Al6Co2RhRu3 in Cm by DFT (PBE) -> volume 13 Å³ per atom
cubic boron monoarsenide in F-43m by PET-OMat-S (machine-learned potential) -> volume 14 Å³ per atom [experiment: volume = 13.63 Å³/atom (diffraction)]
Pb2TeS in P4/mmm by TPSS -> volume 31 Å³ per atom
SiGeO4 in P2_1/c, +2.25% biaxial strain in the (001) plane by r2SCAN meta-GGA -> volume 9 Å³ per atom
ZrHfCN in R3m by DFT-LDA -> volume 12 Å³ per atom
Pt4SiGe3 in Pm by DFT (PBEsol) (remark: doubtful: it relaxed to a cell whose proportions differ from the given one's by over 8%) -> volume 18 Å³ per atom
MnTe (manganese monotelluride) in P6_3/mmc, at 3 GPa by DFT-LDA (remark: doubtful) -> volume 17 Å³ per atom [experiment: MnTe (P63/mmc) at ambient pressure: volume = 25.25 Å³/atom (diffraction)]
BaSrHf2O6 in P4/mmm by DFT (PBEsol) -> volume 14 Å³ per atom
SnSi6C7 in R3m, -1.5% uniaxial strain along [11-20] by PET-MAD-S 1.6 (machine-learned potential) -> volume 11 Å³ per atom
NbTa2VC4 in Pmm2, -1.5% uniaxial strain along [100] by r2SCAN+rVV10 -> volume 11 Å³ per atom
Pt2ZnSn in F-43m, at 12 GPa by PET-OMAD-S (machine-learned potential) -> volume 15 Å³ per atom
FeB-type hafnium monosilicide in Pnma by SevenNet-l3i5 (machine-learned potential) -> volume 17 Å³ per atom [experiment: volume = 16.97 Å³/atom (diffraction)]
Al3PAsSb in P3m1 by revPBE -> volume 25 Å³ per atom
SnSiGe2 in P3m1, +1.6% biaxial strain in the (0001) plane by DFT-LDA -> volume 25 Å³ per atom
NaCl-type argentous fluoride by r2SCAN meta-GGA -> volume 15 Å³ per atom [experiment: volume = 14.89 Å³/atom (diffraction)]
Ag2S (disilver sulfide) in Pn-3m by DFT (PBEsol) -> volume 25 Å³ per atom [experiment: Ag2S (P21/c): volume = 18.90 Å³/atom (diffraction)]
Ga5P4As in R3m by PET-OMat-S (machine-learned potential) -> volume 21 Å³ per atom
SnNiCe in P6_3/mmc by r2SCAN meta-GGA -> volume 22 Å³ per atom [experiment: SnNiCe (Pnma): volume = 21.77 Å³/atom (diffraction)]
MoW3Te8 in P-6m2, -1.5% biaxial strain in the (0001) plane by rev-vdW-DF2 -> volume 25 Å³ per atom
NbWSe4 in P-3m1 by GFN1-xTB (tight binding) -> volume 18 Å³ per atom
AlInSb2 in P3m1 by DFT-LDA -> volume 31 Å³ per atom
Ge5Si3 in P3m1, +2.4% uniaxial strain along [1-100] by PET-MAD-S 1.6 (machine-learned potential) -> volume 22 Å³ per atom
NiCoV6 in Pm-3, +3% uniaxial strain along [001] by PET-OMat-S (machine-learned potential) -> volume 13 Å³ per atom
AuSbO2 in R-3m, at 5 GPa by MACE-MPA-0 (machine-learned potential) -> volume 17 Å³ per atom